formula & space group & case & method & remark & ΔH$_f$ [eV per atom] & experimental value \\
\hline
ordered W$_{0.25}$Mo$_{0.75}$N & P-3m1, no. 164 & - & WC & doubtful: it includes the strain energy of another functional's geometry & -0.5 & - \\
gamma-TiCu & P4/nmm & - & PET-OMat-S (machine-learned potential) & - & -0.1 & formation enthalpy -22.2 kJ/mol, or -0.115 eV/atom (powder, calorimetry) \\
Sn4S5Se3 & Cm & Cm order with 50% unlike pairs & PBE+D3 & doubtful: it includes the strain energy of another functional's geometry & -0.4 & - \\
CoZr3Ni2Si3 & P3m1 & - & DFT-PBEsol & doubtful: it includes the strain energy of another functional's geometry & -0.5 & - \\